Computed values

SnS2 (tin disulfide), nanosheet, 2L, θ = 180°, S atop S | HSEsol | electron affinity (EA): 5.16 eV
CaMgAsBr (space group Pmm2) | PET-OMat-S (machine-learned potential) | GH: 6.55 GPa | VRH-averaged elastic modulus E: 17.97 GPa | maximum zone-centre phonon frequency ω_max of the modelled cell: 329.4 cm⁻¹
AlW2 (space group Fmmm) | r2SCAN+rVV10 | mean density of states in a window of roughly ±0.4 eV centred on EF: 0.472 states/eV per atom
2H-aluminum phosphide | PW91 | orientationally averaged effective hole mass (harmonic average): 0.443 m₀
2H-barium manganite (space group P63/mmc) | DFT-r2SCAN (remark: not the ground state) | lattice parameter along the a axis: 5.703 Å | c-axis length: 4.878 Å | crystal density: 5.809 g/cm³ | mean nearest-neighbour (NN) spacing: 2.095 Å | average distance from Ba to its 12 nearest neighbors: 2.953 Å; vs measured: a = 5.7, c = 4.8 Å (BaNiO3 type, low-temperature form); BaMnO3 (β, hexagonal, P63/mmc): density = 6.07 g/cm³ (pycnometry)
InGaS2, sheet, two layers, turned 180°, S over In | PBE+D3(BJ) | lattice parameter along the a axis: 3.726 Å | mean nearest-neighbour (NN) spacing: 2.446 Å | height difference Δz between the highest and lowest atoms: 12.90 Å | center-to-center interlayer distance: 7.952 Å
tetragonal BaNi2As2 (space group I4/mmm) | MACE-MPA-0 (machine-learned potential) | average volume per atom: 20.2 Å³ per atom
Mo4NiPtAg2 (space group Pmm2), 2/2 superlattice | DFT-PBEsol (remark: doubtful: it includes the strain energy of another functional's geometry) | formation energy per atom: 0.21 eV atom⁻¹
CdCl2 (cadmium chloride), nanosheet, parallel bilayer, Cl-on-Cd stacking | rev-vdW-DF2 | bilayer E_bind per unit area: 0.183 J m⁻²
monoclinic wolframite scandium niobate | DFT (LDA) | formation energy per atom: -3.50 eV atom⁻¹
CoCu (space group P-3m1) | DFT-PBE | formation energy per atom: 0.06 eV atom⁻¹
TaWN (space group R3m), 1/1 superlattice | DFT-PBEsol | mean density of states in a window of roughly ±0.4 eV centred on EF: 0.475 states/eV per atom
GeSe (germanium selenide), nanosheet, 2L, θ = 180°, Ge atop Ge | DFT (LDA) (remark: doubtful) | ionization potential (IP): 5.43 eV
TiSiN2O (space group Cc) | DFT-PBE | crystal density: 2.752 g/cm³ | mean nearest-neighbour (NN) spacing: 1.725 Å | lattice parameter along the a axis: 9.624 Å | unit-cell edge length b: 5.857 Å | c-axis length: 5.136 Å | conventional-cell β: 90.11 °
WSTe, sheet, two layers, parallel, S over Te | DFT-HSE06 (remark: doubtful) | ionization potential (IP): 3.47 eV
PdTeSe (space group P3m1) | DFT-PBEsol | mean density of states in a window of roughly ±0.4 eV centred on EF: 0.427 states/eV per atom
Sc2TaNbRu2Fe2 (space group P4mm), 1/1 superlattice | DFT-PBEsol | formation energy per atom: -0.37 eV atom⁻¹
Al2SeS, nanosheet, parallel bilayer, Se-on-Al stacking | r2SCAN+D4 | electron affinity (EA): 4.00 eV
gamma-TiAl (space group P4/mmm), 1 + 1 superlattice | PW91 | computed Eg: 0.00 eV; vs measured: TiAl (phase not stated): band gap = 0 eV (metallic, no gap)
cubic cesium tin bromide (space group Pm-3m) | DFT-r2SCAN | lattice parameter along the a axis: 5.819 Å | crystal density: 4.141 g/cm³ | mean nearest-neighbour (NN) spacing: 3.151 Å | average distance from Sn to its 6 nearest neighbors: 2.909 Å; vs measured: a = 5.803 Å (cubic perovskite, 300 K, powder XRD)
Hf2PtAl (space group Pmmm) | MACE-MPA-0 (machine-learned potential) | GH: 49.30 GPa | VRH-averaged elastic modulus E: 132.3 GPa | maximum zone-centre phonon frequency ω_max of the modelled cell: 279.1 cm⁻¹ | Hill-averaged Poisson ratio: 0.342 | polycrystalline longitudinal elastic wave velocity vl: 3.964 km s⁻¹ | polycrystalline shear wave velocity: 1.941 km s⁻¹
TaS2, sheet, two layers, turned 180°, S over Ta | PBE+D3(BJ) | vacuum work function: 5.94 eV
Fe2Co2NiPd (space group P3m1), 1/1 superlattice | DFT-PBEsol | mean density of states in a window of roughly ±0.4 eV centred on EF: 1.224 states/eV per atom | spin polarization near the Fermi level: -55.26 % | maximum atom-resolved spin moment: 2.616 μB
AgYTe2 (space group I-42d) | DFT (LDA) | crystal density: 5.497 g/cm³ | mean nearest-neighbour (NN) spacing: 2.772 Å | lattice parameter along the a axis: 6.401 Å | c-axis length: 13.33 Å | average distance from Y to its 4 nearest neighbors: 2.895 Å; vs measured: AgYTe2 (trigonal, CuScS2 type, P3m1): density = 6.6 g/cm³ (X-ray)
FeBr2 (iron(II) bromide), nanosheet, bilayer, 0° twist, Br over deeper-lying Br | DFT-HSE06 | magnetic moment per atom: 1.33 μ_B/atom
Ag2Cu2NiPdSn2 (space group Pm), 1/1 superlattice | DFT-PBE | average volume per atom: 16.6 Å³ per atom
MnCoPtNi (space group Pmmm) | BLYP | computed Eg: 0.00 eV
Au3CuSn2Sb2 (space group P2/m), 1 + 1 superlattice | DFT-PBEsol | mean density of states in a window of roughly ±0.4 eV centred on EF: 0.393 states/eV per atom
HfS2 (hafnium disulfide), nanosheet, 2L, θ = 180°, S atop S | DFT (LDA) | ionization potential (IP): 6.38 eV
Na2O (sodium oxide) (space group Pn-3m) | PBEsol+D3(BJ) (remark: doubtful: it includes the strain energy of another functional's geometry) | formation energy per atom: -1.00 eV atom⁻¹; vs measured: Na2O (Fm-3m): formation enthalpy = -414.22 kJ/mol, or -1.431 eV/atom (298.15 K)
InGaSbBi (space group R3m), 2/2 superlattice | PBE+D3 | mean density of states in a window of roughly ±0.4 eV centred on EF: 0.096 states/eV per atom
Ga2SeS, nanosheet, parallel bilayer, S-on-Se stacking | PBE+D3(BJ) (remark: doubtful) | electron affinity (EA): 3.72 eV